DFT results

When Al4Si3O12 [Pnma] is calculated with r²SCAN, the volume is 10 Å³/atom.

We ran r²SCAN on As1 Sc4 Se3 [R-3m] and found that its volume is 21 Å³/atom.

When half-Heusler TiNiSn is calculated with r²SCAN, the volume is 17 Å³/atom. In the lab, TiNiSn (F-43m) shows a volume of 17.44 Å³/atom (diffraction).

When Bi1 In7 Sb2 Te6 [P1] is calculated with HSE06, the volume is 36 Å³/atom.

We ran r²SCAN+rVV10 on Ag1 Au1 Se2 [C2/m] and found that its volume is 22 Å³/atom.

When As2 Co2 K1 [I4/mmm] is calculated with r²SCAN, the volume is 19 Å³/atom.

We ran r²SCAN on Be2 C5 Si4 [R3m] and found that its volume is 10 Å³/atom.

When wurtzite HgSe is calculated with r²SCAN+D4, the volume is 29 Å³/atom. As measured, HgSe (F-43m) has a volume of 28.07 Å³/atom (diffraction).

When F4 N1 Nd1 O1 [P2_1/m] is calculated with r²SCAN+rVV10, the volume is 13 Å³/atom.

When Li1 S1 Sn1 [C2/m] is calculated with r²SCAN, the volume is 26 Å³/atom.

When Ag3 Al1 Be8 Ga2 O14 [P-3m1] is calculated with r²SCAN, the volume is 9 Å³/atom.

When Al4 As2 Ca1 Ni1 [R-3m] is calculated with r²SCAN, the volume is 19 Å³/atom.

We ran r²SCAN on Ag1 Bi3 O6 [P2_1/c] and found that its volume is 15 Å³/atom.

When Cs2Hf3Ge3WO16 [Cm] is calculated with r²SCANh, the volume is 22 Å³/atom.

We ran r²SCAN+U on B1 O4 V1 [C222_1] and found that its volume is 14 Å³/atom.

We ran r²SCAN+rVV10 on Mn1 Te5 [Cmmm] and found that its volume is 31 Å³/atom.